DFT (r2SCAN) gives layered lithium cobaltate [R-3m] an electronic part of the relative permittivity at the r²SCAN level of 6.00.

In the lab, AlN (P63mc) shows an electronic permittivity of 4.6. DFT (r2SCAN) gives 2H-aluminium nitride an electronic part of the relative permittivity at the r²SCAN level of 4.20.

DFT (r2SCAN) predicts that trigonal Ga3AsSe2 [P3m1] has an electronic part of the relative permittivity at the r²SCAN level of 8.18.

DFT (r2SCAN) predicts that rhombohedral AlRhO3 [R3m] has an electronic part of the relative permittivity at the r²SCAN level of 5.70.

DFT (r2SCAN) gives monoclinic Zn2HfTiN4 [Pm] an electronic part of the relative permittivity at the r²SCAN level of 8.79.

DFT (r2SCAN) predicts that orthorhombic Cs3YBi2 [Ibam] has an electronic part of the relative permittivity at the r²SCAN level of 5.84.

DFT (r2SCAN) predicts that SmHgW2O8 [P-1] has an electronic part of the relative permittivity at the r²SCAN level of 3.90.

In experiments on Li2O (Fm-3m), the electronic permittivity is 2.68 (infrared reflectivity). DFT (r2SCAN) predicts that tetragonal Li2O (dilithium oxide) [I4_1/amd] has an electronic part of the relative permittivity at the r²SCAN level of 2.63.

DFT (r2SCAN) gives monoclinic B4O5N3H7 [P2_1] an electronic part of the relative permittivity at the r²SCAN level of 2.50.

DFT (r2SCAN) gives BiGaO3 [R3c] an electronic part of the relative permittivity at the r²SCAN level of 5.51.

Measurements on HfO2 (phase not stated) find an electronic permittivity of 4 (refractive index squared). DFT (r2SCAN) gives anatase HfO2 [I41/amd] an electronic part of the relative permittivity at the r²SCAN level of 3.87.

DFT (r2SCAN) predicts that NaAsSe2 [Cc] has an electronic part of the relative permittivity at the r²SCAN level of 6.56.

DFT (r2SCAN) predicts that orthorhombic CaMg2P2 [Pnma] has an electronic part of the relative permittivity at the r²SCAN level of 7.29.

DFT (r2SCAN) predicts that tetragonal BeB2O4 [I-42d] has an electronic part of the relative permittivity at the r²SCAN level of 3.11.

DFT (r2SCAN) predicts that Hg2Ga4GeSiP8 [Pm] has an electronic part of the relative permittivity at the r²SCAN level of 10.66.

DFT (r2SCAN) predicts that chalcopyrite beryllium silicon nitride [I-42d] has an electronic part of the relative permittivity at the r²SCAN level of 4.29.

DFT (r2SCAN) gives cubic Rb2GeCl6 [Fm-3m] an electronic part of the relative permittivity at the r²SCAN level of 2.91.

DFT (r2SCAN) gives pyrargyrite silver orthothioantimonite an electronic part of the relative permittivity at the r²SCAN level of 8.50.

DFT (r2SCAN) gives Rb6BaSnNb6O21 [R3] an electronic part of the relative permittivity at the r²SCAN level of 4.88.

DFT (r2SCAN) predicts that triclinic Y2Zr2O7 (yttrium zirconate) [P-1] has an electronic part of the relative permittivity at the r²SCAN level of 4.27.

DFT (r2SCAN) predicts that monoclinic BeAl4S7 [Cc] has an electronic part of the relative permittivity at the r²SCAN level of 4.57.

DFT (r2SCAN) predicts that YNb3O6 [R32] has an electronic part of the relative permittivity at the r²SCAN level of 8.24.

DFT (r2SCAN) gives rhombohedral MgPdF6 [R-3] an electronic part of the relative permittivity at the r²SCAN level of 2.80.

DFT (r2SCAN) predicts that orthorhombic GaAlO3 [Pnma] has an electronic part of the relative permittivity at the r²SCAN level of 3.35.